{"formula": "Na2CdSnO4", "sg": "P2/m", "xc": "r2SCAN+SOC", "r²SCAN bandgap including SOC [eV]": 1.84}
{"formula": "β-Na2U2O7", "xc": "r2SCAN+SOC", "r²SCAN bandgap including SOC [eV]": 1.52}
{"formula": "K2CaZnAs2", "sg": "Ibam", "xc": "r2SCAN+SOC", "r²SCAN bandgap including SOC [eV]": 1.39}
{"formula": "AgSbH2Cl8", "sg": "C2/m, #12", "xc": "r2SCAN+SOC", "r²SCAN bandgap including SOC [eV]": 1.26}
{"formula": "BaCaAl4O8", "sg": "P-31m", "xc": "r2SCAN+SOC", "r²SCAN bandgap including SOC [eV]": 5.34}
{"formula": "C6H16AuBF4N4", "sg": "C2/c, #15", "xc": "r2SCAN+SOC", "r²SCAN bandgap including SOC [eV]": 2.14}
{"formula": "NaLiSc2F8", "sg": "Cmmm, #65", "xc": "r2SCAN+SOC", "r²SCAN bandgap including SOC [eV]": 6.70}
{"formula": "FrNaAg2Po2", "sg": "P-3m1, #164", "xc": "r2SCAN+SOC", "r²SCAN bandgap including SOC [eV]": 0.00}
{"formula": "SiI3", "sg": "R-3, #148", "xc": "r2SCAN+SOC", "r²SCAN bandgap including SOC [eV]": 2.99}
{"formula": "MgZrPd2Sb2", "sg": "I-42d, #122", "xc": "r2SCAN+SOC", "r²SCAN bandgap including SOC [eV]": 0.37}
{"formula": "Ag2ZnBr4", "sg": "I-42m, #121", "xc": "r2SCAN+SOC", "r²SCAN bandgap including SOC [eV]": 2.31}
{"formula": "Rb3InS3", "sg": "C2/m, #12", "xc": "r2SCAN+SOC", "r²SCAN bandgap including SOC [eV]": 2.85}
{"formula": "LiAgPa2O6", "sg": "R3", "xc": "r2SCAN+SOC", "r²SCAN bandgap including SOC [eV]": 2.64}
{"formula": "CaV2O6", "sg": "C222, #21", "xc": "r2SCAN+SOC", "r²SCAN bandgap including SOC [eV]": 2.90}
{"formula": "Li2Nb2SeS3", "sg": "P3m1", "xc": "r2SCAN+SOC", "r²SCAN bandgap including SOC [eV]": 0.77}
{"formula": "orthorhombic BaCeO3", "sg": "Pnma, #62", "xc": "r2SCAN+SOC", "r²SCAN bandgap including SOC [eV]": 2.28, "experiment": "band gap = 4.1 eV (optical absorption)"}
{"formula": "Nb2Si2O8(SO4)", "sg": "Cc, #9", "xc": "r2SCAN+SOC", "r²SCAN bandgap including SOC [eV]": 3.69}
{"formula": "IrBiSb", "sg": "P2_1/c, #14", "xc": "r2SCAN+SOC", "r²SCAN bandgap including SOC [eV]": 0.10}
{"formula": "Cs2NaAu3(CN)6", "sg": "P6_3/mmc, #194", "xc": "r2SCAN+SOC", "r²SCAN bandgap including SOC [eV]": 2.23}
{"formula": "Li2HfCl6", "sg": "P-31c", "xc": "r2SCAN+SOC", "r²SCAN bandgap including SOC [eV]": 4.46}
{"formula": "Rb2ZrCl4F2", "sg": "C2/m, #12", "xc": "r2SCAN+SOC", "r²SCAN bandgap including SOC [eV]": 4.16}
{"formula": "CsTl2AlF6", "sg": "R-3m, #166", "xc": "r2SCAN+SOC", "r²SCAN bandgap including SOC [eV]": 4.83}
{"formula": "Sr3Ca3SnS8", "sg": "R-3m", "xc": "r2SCAN+SOC", "r²SCAN bandgap including SOC [eV]": 1.46}
{"formula": "K2CdI2F2", "sg": "I4/mmm, #139", "xc": "r2SCAN+SOC", "r²SCAN bandgap including SOC [eV]": 2.81}